Calculated properties

At the DFT (PBEsol) level, Ni2PdSn (P4/mmm) (remark: doubtful) shows an electron-phonon resistivity at 300 K of 38.0 micro-ohm cm.

At the DFT (PBEsol) level, Mo4GaGeC2 (P-6m2) shows an electron-phonon resistivity at 300 K of 29.8 micro-ohm cm.

At the DFT (PBEsol) level, Zr<sub>4</sub>AgZn (P4/mmm, no. 123) shows an electron-phonon resistivity at 300 K of 56.1 micro-ohm cm.

At the DFT (PBEsol) level, LaNi<sub>2</sub>P<sub>2</sub> (I4/mmm, no. 139) shows an electron-phonon resistivity at 300 K of 23.2 micro-ohm cm. As measured, LaNi2P2 (I4/mmm) has a resistivity of 152 μΩ cm (polycrystal, 300 K, four-probe ac).

According to r2SCAN meta-GGA, Zr<sub>3</sub>CuPtNiAl<sub>3</sub> (P-6, no. 174) has an electron-phonon resistivity at 300 K of 52.9 micro-ohm cm.

According to r2SCAN meta-GGA, Zr2Cu2Ag2InAl (P-4m2) has an electron-phonon resistivity at 300 K of 23.3 micro-ohm cm.

At the DFT (PBEsol) level, MgYCu<sub>4</sub> (F-43m, no. 216) shows an electron-phonon resistivity at 300 K of 13.7 micro-ohm cm.

According to DFT (PBEsol), ZnZr<sub>2</sub>N (R-3m, no. 166) has an electron-phonon resistivity at 300 K of 43.2 micro-ohm cm.

According to r2SCAN meta-GGA, BaSrMg (F-43m) (remark: doubtful: two programs disagree under PBEsol) has an electron-phonon resistivity at 300 K of 115.7 micro-ohm cm.

At the r2SCAN meta-GGA level, SrLaPt<sub>2</sub>As<sub>2</sub> (P-3m1, no. 164) shows an electron-phonon resistivity at 300 K of 24.6 micro-ohm cm.

According to r2SCAN meta-GGA, Y2InO (R-3m) has an electron-phonon resistivity at 300 K of 35.3 micro-ohm cm.

At the DFT (PBEsol) level, Ti<sub>2</sub>NP (R3m, no. 160) (remark: doubtful) shows an electron-phonon resistivity at 300 K of 19.2 micro-ohm cm.

At the DFT (PBEsol) level, SrIn<sub>2</sub> (Imma, no. 74) shows an electron-phonon resistivity at 300 K of 38.1 micro-ohm cm.

At the DFT (PBEsol) level, HfTiMoCu (P4mm, no. 99) shows an electron-phonon resistivity at 300 K of 27.5 micro-ohm cm.

According to DFT (PBEsol), TaNbGe (I4mm, no. 107) (in the unit cell of TaNbSn) has an electron-phonon resistivity at 300 K of 35.8 micro-ohm cm.

At the r2SCAN meta-GGA level, La<sub>2</sub>CuNi<sub>2</sub> (Immm, no. 71) shows an electron-phonon resistivity at 300 K of 76.2 micro-ohm cm.

At the r2SCAN meta-GGA level, ZrV<sub>2</sub>B<sub>6</sub> (P6/mmm, no. 191) (in the unit cell of NbV<sub>2</sub>B<sub>6</sub>) shows an electron-phonon resistivity at 300 K of 8.7 micro-ohm cm.

According to DFT (PBEsol), TaAl (P6<sub>3</sub>/mmc, no. 194) has an electron-phonon resistivity at 300 K of 14.6 micro-ohm cm. When TaAl (phase not stated) is measured, the resistivity is 27 μΩ cm.

According to DFT (PBEsol), PtIn2 (I4/mcm) (on the lattice of RhIn2) has an electron-phonon resistivity at 300 K of 17.9 micro-ohm cm.

At the DFT (PBEsol) level, ZrW<sub>2</sub>N<sub>3</sub> (Cm, no. 8) shows an electron-phonon resistivity at 300 K of 39.0 micro-ohm cm.

At the r2SCAN meta-GGA level, Ru<sub>2</sub>Al<sub>3</sub> (P-3m1, no. 164) shows an electron-phonon resistivity at 300 K of 20.9 micro-ohm cm.

At the r2SCAN meta-GGA level, fluorite-type CoSi2 (Fm-3m) (-1% uniaxial strain along [111]) shows an electron-phonon resistivity at 300 K of 8.9 micro-ohm cm. In the lab, unstrained CoSi2 (Fm-3m) shows a resistivity of 15 μΩ cm (single crystal, 298 K, high residual resistivity from defects).

At the DFT (PBEsol) level, Pt<sub>2</sub>CuSi (P4/mmm, no. 123) shows an electron-phonon resistivity at 300 K of 16.4 micro-ohm cm.

At the DFT (PBEsol) level, Zr2AuAl2 (P4/mbm) shows an electron-phonon resistivity at 300 K of 58.7 micro-ohm cm.